ordered Ta₀.₄Nb₀.₆ (space group Fmmm) by DFT (r2SCAN) -> volume 18.1 Å³ per atom
NiPdV₄ (space group Cmmm), (001)-plane biaxial strain: +1.5% by r2SCAN+rVV10 -> volume 12.9 Å³ per atom
MgTe (space group R3m) by r2SCAN+rVV10 -> volume 33.4 Å³ per atom; vs expt.: MgTe (P63mc): volume 32.42 Å³/atom (diffraction)
F₄O₂Rb₂Te (space group I4/m), uniaxially strained by -2.4% along [001] by r2SCAN+D3(BJ) -> volume 18.1 Å³ per atom